Formula	Symmetry	Case	experimental value	Theory	V/N [Å³ per atom]
wurtzite GaP	P6$_3$mc, hexagonal	-1% uniaxial strain along [11-20]	unstrained GaP (F-43m): volume 20.24 Å³/atom (diffraction)	SevenNet-0+D3(BJ) (machine-learned potential)	20.1
Ni1 Pt3 Si4	Pm, monoclinic	+1% biaxial strain in the (001) plane	-	DFT-PBE	14.7
Co1 Pt1	R$\bar{3}$m, rhombohedral	at 4 GPa	Co1 Pt1 (P4/mmm) at ambient pressure: volume 13.34 Å³/atom (diffraction)	PET-OMat-S (machine-learned potential)	13.3
ZrTi2Zn2Sn2	Fmmm	-	-	PET-MAD-S 1.6 (machine-learned potential)	18.4